r2SCAN+D3(BJ) run on BiTe (bismuth monotelluride) (Fm3̄m), under biaxial strain of +0.75% in the (001) plane finished: density of states within about 0.2 eV of the Fermi level = 0.765 states/eV per atom, mean Fermi velocity = 12.13 10⁵ m/s, energy relative to the unstrained cell = 1.729 meV/atom, mean in-plane stress, positive in tension = 0.959 GPa
BEEF-vdW run on half-Heusler URhSb finished: density of states within about 0.2 eV of the Fermi level = 2.323 states/eV per atom, mean Fermi velocity = 0.602 10⁵ m/s, spin polarisation near the Fermi level = 98.11 %, shear modulus (Hill average) = 35.86 GPa, Young's modulus (Hill average) = 96.70 GPa, elastic constant C11 = 170.4 GPa
LDA run on Ta₃Zn (Pm3̄n) (remark: doubtful) finished: density of states within about 0.2 eV of the Fermi level = 1.231 states/eV per atom
r2SCAN+rVV10 run on TiNiAl₂ (P4/mmm) finished: density of states within about 0.2 eV of the Fermi level = 0.452 states/eV per atom, mean Fermi velocity = 4.362 10⁵ m/s
BEEF-vdW run on Pt₂Pd₃Cu (P4/mmm), +1.6% axial strain in the [100] direction finished: density of states within about 0.2 eV of the Fermi level = 1.522 states/eV per atom
r²SCAN run on BeCu₄S₅ (R3m) finished: density of states within about 0.2 eV of the Fermi level = 0.636 states/eV per atom
PBEsol run on Mn2NiIn3 (P4/mmm) finished: density of states within about 0.2 eV of the Fermi level = 0.652 states/eV per atom, spin polarisation near the Fermi level = -15.04 %, largest spin moment on one atom = 3.036 μB
HSE06 run on Ni₃In₂Bi (P6/mmm), under biaxial strain of +2.25% in the (0001) plane finished: density of states within about 0.2 eV of the Fermi level = 0.393 states/eV per atom
PBEsol run on TaMoCo₅Pt (P4/mmm), at the lattice parameters of TaMoCo₅Ni finished: density of states within about 0.2 eV of the Fermi level = 0.749 states/eV per atom, spin polarisation near the Fermi level = -1.53 %, largest spin moment on one atom = 0.282 μB
PBEsol run on KU2S6 (Immm) finished: density of states within about 0.2 eV of the Fermi level = 1.265 states/eV per atom, spin polarisation near the Fermi level = 89.31 %, largest spin moment on one atom = 1.562 μB
OFR2 run on TaRuCoGa (F4̄3m), under biaxial strain of +2% in the (111) plane finished: density of states within about 0.2 eV of the Fermi level = 0.381 states/eV per atom, mean Fermi velocity = 3.275 10⁵ m/s, spin polarisation near the Fermi level = 97.69 %, largest spin moment on one atom = 0.949 μB, energy relative to the unstrained cell = 13.54 meV/atom, mean in-plane stress, positive in tension = 8.117 GPa
TM run on CaMn2P2 (I4/mmm), +1% biaxial strain in the (001) plane, other dimensions held finished: density of states within about 0.2 eV of the Fermi level = 0.659 states/eV per atom, spin polarisation near the Fermi level = -48.89 %, largest spin moment on one atom = 1.176 μB [expt.: CaMn2P2 (P-3m1): ordered moment 4.2 μB (for Mn, give or take 0.5, at a low temperature, by neutron diffraction, on a single crystal)]
MVS run on PdRu₈ (I4/mmm) finished: density of states within about 0.2 eV of the Fermi level = 1.059 states/eV per atom
r²SCAN run on Co2Pd6Ni (Fmmm), +1.5% biaxial strain in the (001) plane finished: density of states within about 0.2 eV of the Fermi level = 0.782 states/eV per atom, spin polarisation near the Fermi level = -57.19 %, largest spin moment on one atom = 2.246 μB, energy relative to the unstrained cell = 3.291 meV/atom, mean in-plane stress, positive in tension = 2.480 GPa
PBEsol run on HfTa₂C (Cmmm), +3% axial strain in the [100] direction finished: density of states within about 0.2 eV of the Fermi level = 0.515 states/eV per atom, mean Fermi velocity = 4.119 10⁵ m/s, energy relative to the unstrained cell = 13.43 meV/atom, uniaxial stress, positive in tension = 9.063 GPa
PBEsol run on Sr₂CaRuO₆ (I4/m) finished: density of states within about 0.2 eV of the Fermi level = 0.426 states/eV per atom, spin polarisation near the Fermi level = 81.87 %, largest spin moment on one atom = 1.244 μB
HSE06 run on ScAg5 (C2/m) finished: density of states within about 0.2 eV of the Fermi level = 0.392 states/eV per atom
r²SCAN run on Z phase (NbCrN) finished: density of states within about 0.2 eV of the Fermi level = 0.373 states/eV per atom, shear modulus (Hill average) = 177.0 GPa, Young's modulus (Hill average) = 443.4 GPa, elastic constant C11 = 579.9 GPa, elastic constant C12 = 247.6 GPa, elastic constant C13 = 140.2 GPa
vdW-DF-cx run on GeTa2C2Sn (I-4m2) finished: density of states within about 0.2 eV of the Fermi level = 0.819 states/eV per atom
PBEsol run on Hf₅In₂N₃ (R3̄m) finished: density of states within about 0.2 eV of the Fermi level = 0.357 states/eV per atom
vdW-DF-cx run on Li₇Au₂ (P3̄1m) finished: density of states within about 0.2 eV of the Fermi level = 0.329 states/eV per atom
LDA run on InHfZr₄N₄ (Cm) finished: density of states within about 0.2 eV of the Fermi level = 0.518 states/eV per atom
PBEsol run on CsCl-type IrAl finished: density of states within about 0.2 eV of the Fermi level = 0.313 states/eV per atom, mean Fermi velocity = 4.156 10⁵ m/s
LDA run on Sc₂TiCu (P4/mmm), -1.5% axial strain in the [001] direction finished: density of states within about 0.2 eV of the Fermi level = 1.193 states/eV per atom, mean Fermi velocity = 2.381 10⁵ m/s